Calculated properties

Q: What does PBEsol+DMFT give for TiSnS$_{2}$Se$_{2}$ (space group P$\bar{3}$m1, No. 164)?
A: The largest persistent d-electron local moment in the paramagnet is 0.000 μB, the largest instantaneous d-shell moment m$_{inst}$ is 1.454 μB and the quasiparticle mass renormalisation is 1.089.

Q: What does N12 give for SrRhIrGe$_{2}$ (space group I$\bar{4}$m2, No. 119) (+0.5% (110) biaxial strain)?
A: The DOS within ~0.2 eV of E$_{F}$ is 0.304 states/eV per atom, the strain-induced change in total energy is 0.499 meV/atom and the mean in-plane stress (negative in compression) is 1.125 GPa.

Task: estimate the DFT-LDA result for TaGe (space group Cmmm).
Answer: computed E$_{gap}$ 0.00 eV

When unstrained Ag3In (Pm-3m) is measured, the volume is 17.79 Å³/atom (diffraction).
Q: What does vdW-DF2 give for L12 Ag$_{3}$In (+2.4% [110] uniaxial strain)?
A: The volume is 21.8 Å³/atom.

Task: estimate the HSEsol result for Ti4InN2S (space group P-6m2).
Answer: DOS within ~0.2 eV of E$_{F}$ 0.375 states/eV per atom, VRH shear modulus G 119.9 GPa, aggregate Young's modulus Y (VRH) 293.9 GPa, second-order elastic constant C$_{11}$ 319.8 GPa, second-order elastic constant C$_{12}$ 75.35 GPa and second-order elastic constant C$_{13}$ 121.3 GPa

Task: estimate the DFT (PBEsol) result for CoRuAgCu (space group Pmm2, No. 25).
Answer: lowest zone-center optical phonon frequency (negative if imaginary) 90.55 1/cm

Task: estimate the r2SCAN+D4+SOC result for CS$_{2}$ (carbon disulphide) (space group Pnma, No. 62) (remark: doubtful: it includes the strain energy of another functional's geometry).
Answer: E$_{f}$ 0.21 eV/atom

Q: What does DFT-LDA give for Mn2AgSnS4 (space group I-4)?
A: The computed E$_{gap}$ is 0.00 eV.